DFT results

PBE predicts that Lu2FeAl3 in R-3m has a formation energy of -0.4 eV per atom. MACE-MPA-0 (machine-learned potential) gives BaSrZrTiO6 in P42/mmc a formation energy of -3.3 eV per atom. WC gives Ba2TiVS6 in P-3m1 (remark: doubtful: it includes the strain energy of another functional's geometry) a formation energy of -1.8 eV per atom. PBE+U gives Mg17Gd6Sn6C in Fm-3m a formation energy of -0.2 eV per atom. RPBE+D3 predicts that ZnSnO2 in P4mm (remark: doubtful: it includes the strain energy of another functional's geometry) has a formation energy of -1.1 eV per atom. PBEsol predicts that IrZrP2 in P4/nmm has a formation energy of -0.9 eV per atom. r2SCAN gives Ga3O4 in Fd-3m a formation energy of -1.8 eV per atom. PBEsol gives NiPt in P-6m2 a formation energy of 0.0 eV per atom. Measurements on NiPt (P4/mmm) find a formation enthalpy of -19 kJ/mol (298 K, calorimetry). PBE+D3(BJ) predicts that In2SeS in P-6m2 has a formation energy of -0.5 eV per atom. PBE gives SnVH3 in Cmcm a formation energy of 0.3 eV per atom. r2SCAN+rVV10 gives Zn2GaAl3O8 in Cm (remark: doubtful: it includes the strain energy of another functional's geometry) a formation energy of -2.6 eV per atom. LDA predicts that Sc2YN3 in I4/mmm has a formation energy of -2.2 eV per atom. PET-OMat-S (machine-learned potential) gives ZrTi3Nb2N6 in P4/mmm a formation energy of -1.5 eV per atom. AM05 gives HfZrPtSe6 in P3m1 (remark: doubtful: it includes the strain energy of another functional's geometry) a formation energy of -1.0 eV per atom. PBEsol predicts that Co3Ag2Cu in P3m1 (remark: doubtful: it includes the strain energy of another functional's geometry) has a formation energy of 0.3 eV per atom. PBEsol gives Ba2TaSnO6 in P4/mmm a formation energy of -2.7 eV per atom. revTPSS predicts that iron phosphate-II (remark: doubtful: it includes the strain energy of another functional's geometry) has a formation energy of -1.8 eV per atom. Experimentally, FePO4 (heterosite, Pnma) has a formation enthalpy of -299.6 kcal/mol. r2SCAN+D3(BJ) gives Hf4S2Se3Te3 in P3m1 a formation energy of -1.4 eV per atom. LDA gives CdAl in Pm-3m a formation energy of 0.2 eV per atom. PBE predicts that WGa4 in Immm has a formation energy of 0.3 eV per atom. PET-OMat-S+D3(BJ) (machine-learned potential) predicts that bismuth chloride in P-3 has a formation energy of -1.3 eV per atom. As measured, BiCl3 (phase not stated) has a formation enthalpy of -379.1 kJ/mol (298 K). PBEsol predicts that AlB5N4As2 in Cm has a formation energy of -0.4 eV per atom. PBEsol predicts that Ta3WC2 in P-3m1 (ordered P-3m1 structure with 12% unlike-atom pairs) has a formation energy of -0.5 eV per atom. SevenNet-l3i5 (machine-learned potential) predicts that LiScRu2O6 in I-42m has a formation energy of -1.5 eV per atom. SevenNet-0+D3(BJ) (machine-learned potential) gives Mg2Cd2Zn3Te7 in R3m a formation energy of -0.5 eV per atom. LDA gives HfZrIr6B in P4mm (remark: doubtful: it includes the strain energy of another functional's geometry) a formation energy of -0.7 eV per atom. PBEsol predicts that TeSeO6 in Pmma (remark: doubtful: it includes the strain energy of another functional's geometry) has a formation energy of -0.3 eV per atom. revTPSS gives GeSiO4 in Ima2 (remark: doubtful: it includes the strain energy of another functional's geometry) a formation energy of -2.1 eV per atom. PBE+D3(BJ) predicts that AuLi3 in Fm-3m has a formation energy of -0.4 eV per atom. PBE gives WMoO6 in P4mm (remark: doubtful: it includes the strain energy of another functional's geometry) a formation energy of -2.0 eV per atom. PET-OMat-S (machine-learned potential) gives YAlN2 in P4/mmm a formation energy of -1.1 eV per atom. PBE gives Y2Co12Ge7 in P-6 a formation energy of -0.3 eV per atom.